{"formula": "In2GaP3 (indium gallium phosphide)", "sg": "Imm2, No. 44", "case": "start: r²SCAN", "xc": "GW (G0W0 from r2SCAN)", "theoretical energy band gap [eV]": 1.66}
{"formula": "KMoO3 (potassium molybdenum oxide)", "sg": "Pm-3m, No. 221", "xc": "r2SCAN", "theoretical energy band gap [eV]": 0.00}
{"formula": "cubic perovskite MoNaO3", "xc": "r2SCAN", "theoretical energy band gap [eV]": 0.00}
{"formula": "In3GaP4", "sg": "P-43m", "xc": "DD-r2SCANH with spin-orbit coupling", "theoretical energy band gap [eV]": 1.66, "measured": "In0.75Ga0.25P (P63mc): band gap = 1.6 eV (nanostructure, 10 K, photoluminescence assigned to band-to-band emission)"}
{"formula": "Mg3ZnO4", "sg": "Pm-3m", "case": "start: r²SCAN", "xc": "GW (G0W0 from r2SCAN)", "theoretical energy band gap [eV]": 5.09}
{"formula": "wurtzite ZnO", "sg": "P63mc", "case": "start: r²SCAN", "xc": "GW (G0W0 from r2SCAN)", "theoretical energy band gap [eV]": 2.92, "measured": "band gap = 3.2 eV (wurtzite)"}